Computed values

Task: estimate the PBEsol result for Ta3As5 (Pmmm) (at 12 GPa).
Answer: density of states within about 0.2 eV of the Fermi level 0.519 states/eV per atom

Q: What does LDA+SOC give for the Li-Al compound LiAl2 (No. 225) (on the lattice of AuAl2)?
A: The computed band gap is 0.00 eV.

Task: estimate the HSE06@PBE result for 14H-SiC (+1.6% uniaxial strain along [1-100]).
Answer: computed band gap 2.63 eV
Measurements on unstrained SiC (phase not stated) find a band gap of 2.9 eV.

Task: estimate the HSE06@PBE result for SnPSe3 (C2/m).
Answer: computed smallest direct gap 1.099 eV
As measured, SnPSe3 (Pc) has a band gap of 2.0 eV (77 K).

Task: estimate the PBEsol result for Sb4N3F3 (No. 12).
Answer: density 6.430 g/cm³, mean distance to the nearest neighbour 2.179 Å, lattice constant b 3.489 Å, lattice constant c 9.329 Å, β of the conventional cell 132.3 ° and mean distance from the Sb site to its first shell of neighbours 2.237 Å

Q: What does PBEsol give for the aluminum indium gallium oxide AlIn2GaO6 (No. 146)?
A: The energy of formation is -2.05 eV per atom.

Q: What does PET-OMat-S (machine-learned potential) give for the Mo-Co compound Mo2Co (No. 225) (remark: doubtful: the cell is unstable against strain in DFT)?
A: The elastic constant C11 is 236.3 GPa, the elastic constant C12 is 200.1 GPa and the elastic constant C44 is -24.45 GPa.

Q: What does optB88-vdW give for Hg3S2Te (P3m1)?
A: The energy of formation is -0.34 eV per atom.

Task: estimate the PBEsol result for Cu2SnGeO6 (No. 146).
Answer: density 6.660 g/cm³, mean distance to the nearest neighbour 1.955 Å, lattice constant a 5.117 Å, lattice constant c 13.67 Å and mean distance from the Cu site to its 3 nearest neighbours 2.020 Å

Q: What does PBEsol give for HfZr2Se6 (Immm)?
A: The energy of formation is -1.03 eV per atom.

Q: What does LDA give for Pb4C3Ge (P3m1)?
A: The volume is 20.5 Å³ per atom.

Task: estimate the PET-MAD-S 1.6 (machine-learned potential) result for the hafnium titanium iridium silicide HfTiIr2Si4 (No. 6) (-3% uniaxial strain along [010], other dimensions held).
Answer: energy relative to the unstrained cell 6.324 meV/atom and uniaxial stress, positive in tension -4.927 GPa

Task: estimate the PBEsol result for Zn2SeTe (No. 31).
Answer: volume 25.1 Å³ per atom

Task: estimate the HSE06@PBE result for HfZrS2Se2 (No. 1) (P1 order with 50% unlike pairs).
Answer: computed band gap 2.75 eV

Q: What does WC give for the Co-Ni-Cu compound Co2NiCu (No. 139)?
A: The net moment is 0.98 μB per atom.

Q: What does PBE give for TiS (P63/mmc) (-1% uniaxial strain along [0001])?
A: The computed band gap is 0.00 eV.

Task: estimate the LDA result for BaCaVO4 (I4mm) (on the lattice of SrCaVO4).
Answer: net moment 0.11 μB per atom

Task: estimate the PBE result for Zn3SeTe2 (No. 164).
Answer: energy of formation -0.23 eV per atom

Task: estimate the MEAM (force field) result for CoCu (P63/mmc).
Answer: volume 11.6 Å³ per atom

Task: estimate the PBEsol result for the magnesium zinc sulfide Mg3ZnS4 (No. 12) (+2.4% biaxial strain in the (010) plane).
Answer: hole mass (harmonic mean over directions) 0.650 m_e, energy relative to the unstrained cell 9.764 meV/atom and mean in-plane stress, positive in tension 3.815 GPa

Task: estimate the PBE result for TiWCN (No. 143).
Answer: energy of formation -0.55 eV per atom

Task: estimate the PBE result for the cobalt bismuth sulfide Co3Bi2S2 (No. 12).
Answer: net moment 0.14 μB per atom

Task: estimate the PET-OMat-S (machine-learned potential) result for the strontium gallium vanadium oxide Sr2GaVO6 (No. 123).
Answer: bulk modulus 149 GPa

Task: estimate the LDA result for the ruthenium tungsten oxide RuWO5 (No. 38) (-1.5% biaxial strain in the (100) plane).
Answer: computed band gap 0.00 eV